Task: estimate the r²SCAN result for a neutral selenium monovacancy (4-fold site) in Cr3Se8 (R-3) (33-site supercell).
Answer: density of electronic states g(E) within roughly 0.4 eV on either side of the Fermi level 0.129 states/eV per atom, degree of spin polarisation around EF 11.91 %, net spin magnetisation per cell 26.05 μ_B and maximum site-projected spin moment 3.289 μ_B

Q: What does HSE06 give for Hf2Pd2Au(001) surface (Cmcm) (d_slab = 9.7 Å) (remark: doubtful: it includes the strain energy of another functional's geometry)?
A: The surface energy σ is 1.6 J m-2.

Q: What does PBEsol give for V6Fe7(10-11) surface (R-3m) (d_slab = 7.8 Å) (remark: doubtful)?
A: The surface energy σ is 3.2 J m-2.

Task: estimate the r2SCAN+SOC result for the (100) surface of LaPdSn2 (Cmcm) (11.2 Å film).
Answer: calculated energy band gap 0.0 eV

Q: What does HSE06 give for Zr5TaZn4(110) surface (P4/mmm) (d_slab = 4.7 Å) (remark: doubtful)?
A: The density of electronic states g(E) within roughly 0.2 eV on either side of the Fermi level is 0.844 states/eV per atom.

Q: What does HSE06 give for Ta2AlC MAX phase(10-10) surface (d_slab = 10.6 Å)?
A: The E_vac − EF is 4.2 eV.

Q: What does HSE06 give for Ba2NiSbO6 (I4/mmm)?
A: The density of electronic states g(E) within roughly 0.4 eV on either side of the Fermi level is 0.136 states/eV per atom.

Q: What does PET-MAD-S 1.6 (machine-learned potential) give for ZrIr2In (I4/mmm)?
A: The E_form is -0.7 eV per atom.

Q: What does PBEsol give for a neutral H vacancy in AgF2H (R-3m) (32-atom cell, from the pure elements)?
A: The formation enthalpy is 2.2 eV.

Q: What does optPBE-vdW give for ScAu2Zn(110) surface (Fm-3m) (d_slab = 6.9 Å)?
A: The E_vac − EF is 4.1 eV.

Q: What does r²SCAN give for In2GaP2As(11-20) surface (P-3m1) (d_slab = 9.5 Å)?
A: The E_vac − EF is 5.0 eV.

Q: What does PBEsol give for neutral interstitial indium in In3Ga4AlAs8 (Cm) (vs. pure elements, 32 atoms/cell) (remark: doubtful)?
A: The formation enthalpy is 2.6 eV.

Task: estimate the r²SCAN result for a nanosheet of Sn2Pt2SSe7 (Cm) (number of layers: 1).
Answer: calculated lowest direct band-gap energy E_dir 1.350 eV

Q: What does HSEsol give for CuInCr4Se8 (I-4m2)?
A: The maximum site-projected spin moment is 3.095 μ_B.

Task: estimate the PBEsol result for U2PN2(11-20) surface (P-3m1) (d_slab = 3.7 Å).
Answer: net magnetization 0.6 μ_B/atom

Q: What does r²SCAN give for a neutral bismuth monovacancy (site 2 of 2) in Sc4AsBi3 (Cmmm) (32-site supercell)?
A: The mean outward relaxation of the nearest neighbours around the defect is -0.025 Å and the largest displacement of a host atom is 0.053 Å.

Q: What does HSE06 give for InGa2AlSe6(001) surface (C2/c) (d_slab = 13.0 Å)?
A: The calculated lowest direct band-gap energy E_dir is 1.808 eV.

Q: What does HSE06+D3 give for orthorhombic Sb2Se3 (Pnma)?
A: The lattice parameter a is 12.05 Å, the length of lattice vector b is 3.962 Å, the lattice constant c is 11.56 Å, the ρ is 5.782 g/cm³, the mean distance to the closest neighbouring atom is 2.623 Å and the average bond length from Sb to its 3 closest atoms is 2.687 Å.
In the lab, it shows a = 11.775, b = 3.975, c = 11.626 Å (orthorhombic, 300 K, Pnma setting, powder XRD, on the paper's own axes) and a density of 5.84 g/cm³ (orthorhombic).

Task: estimate the MACE-MPA-0 (machine-learned potential) result for niobium-site tin in orthorhombic perovskite potassium metaniobate (site fraction 1/8).
Answer: substitution energy 4.9 eV

Task: estimate the r²SCAN result for the (110) surface of Mg3La4Ge (P4/mmm) (5.6 Å film).
Answer: surface energy σ 0.8 J m-2

Q: What does PBEsol give for a neutral indium monovacancy (10-fold site) in Au6AgIn2Sb (Cm) (30-site supercell)?
A: The density of electronic states g(E) within roughly 0.4 eV on either side of the Fermi level is 0.331 states/eV per atom.

Q: What does MACE-MPA-0 (machine-learned potential) give for neutral gold on the sulfur site in CsAu3S2 (P-3m1) (vs. pure elements, 36 atoms/cell)?
A: The formation enthalpy is 1.7 eV.

Q: What does r²SCAN give for a (11-20) slab of Ca2LaAg2Ge2 (approximately 11 Å thick, indexed in the ordered unit cell, with Cu on the outermost Ag sites)?
A: The density of electronic states g(E) within roughly 0.2 eV on either side of the Fermi level is 0.438 states/eV per atom.

Task: estimate the PBEsol result for Hf10ZrTiSn4Ge2 (Imm2).
Answer: E_form -0.5 eV per atom